Calculated properties

quartz-type germanium oxide by PBE0 → cell volume per atom 14.1 Å3/atom [experiment: volume = 13.53 Å³/atom (diffraction)]
(NH4)6Sb4(SO4)3F12 (P3) by PBE0 (remark: it relaxed far from the starting structure) → lattice parameter a 17.395 Å, cell length c 7.602 Å [experiment: a = 17.104, c = 7.543 Å (trigonal, single crystal, 298 K, X-ray diffraction)]
Ba3InS4Cl (I4/mcm) by optB86b-vdW → calculated VBM–CBM gap 2.77 eV
marcasite iron ditelluride by GGA-PBEsol → ΔHf -0.24 eV per atom [experiment: formation enthalpy = -17.2 kcal/mol (298 K)]